First-principles data

With LAK, we obtain for avicennite (thallium sesquioxide) a lattice constant a of 10.747 Å. Experimentally, it has a = 10.59 Å (D5_3 (bixbyite type), diffraction). Calculations on PGO (Pb$_5$Ge$_3$O$_{11}$) (space group P3, trigonal) with MS2 yield a lattice constant a of 10.258 Å and a c-axis length of 10.687 Å. Experiment gives Pb5Ge3O11 (P3) a = 10.19, c = 10.624 Å (ferroelectric, trigonal P3). With BLYP, we obtain for β-NaFeO2-type zinc germanium dinitride a lattice constant a of 5.575 Å, a b-axis length of 6.567 Å and a c-axis length of 5.311 Å. When ZnGeN2 (Pna21) is measured, a = 5.45 Å (powder, neutron diffraction, on the paper's own axes). Calculations on Au$_2$Y (space group I4/mmm, tetragonal) with r²SCAN yield a lattice constant a of 3.729 Å and a c-axis length of 9.008 Å. Experiment gives it a = 3.691, c = 8.959 Å (MoSi2 type). Calculations on B20 AlPt (space group P2$_1$3, cubic) with SCAN yield a lattice constant a of 4.841 Å. Measurements on it find a = 4.864 Å (FeSi type (B20)). With r²SCANh, we obtain for zinc selenite (ZnSeO$_3$) (space group Pbca, orthorhombic) a lattice constant a of 6.204 Å, a b-axis length of 11.964 Å and a c-axis length of 7.237 Å. In the lab, it shows a = 6.225, b = 11.976, c = 7.188 Å (diffraction, on the paper's own axes). With PBEsol, we obtain for full-Heusler GeRu$_2$Ti a lattice constant a of 6.013 Å. When it is measured, a = 6.034 Å (polycrystal, 300 K, powder X-ray diffraction). With rVV10, we obtain for CdCl2-type NiI2 (space group R-3m) a lattice constant a of 3.992 Å and a c-axis length of 19.290 Å. Experimentally, NiI2 (R-3m) has a = 3.892 Å (CdCl2 type). Calculations on Ba$_2$Cu$_3$NaS$_5$ (space group C2/m, monoclinic) with MS2 yield a lattice constant a of 16.437 Å, a b-axis length of 5.499 Å, a c-axis length of 10.357 Å and a β of 98.33 deg. With vdW-DF3-opt2, we obtain for LaNiO2 (space group P4/mmm) a lattice constant a of 3.930 Å and a c-axis length of 3.354 Å. In the lab, LaNiO2 (P4/mmm) shows a = 3.958, c = 3.363 Å (infinite-layer tetragonal, 300 K, powder XRD). Calculations on calcium metagermanate perovskite (space group Pnma, orthorhombic) with PBEsol yield a lattice constant a of 5.304 Å, a b-axis length of 7.454 Å and a c-axis length of 5.260 Å. Measurements on it find a = 5.27 Å (single crystal, 295 K, single-crystal XRD, on the paper's own axes). With r²SCAN+D3, we obtain for NdPt2 (space group Fd-3m) a lattice constant a of 7.718 Å. As measured, it has a = 7.694 Å (diffraction).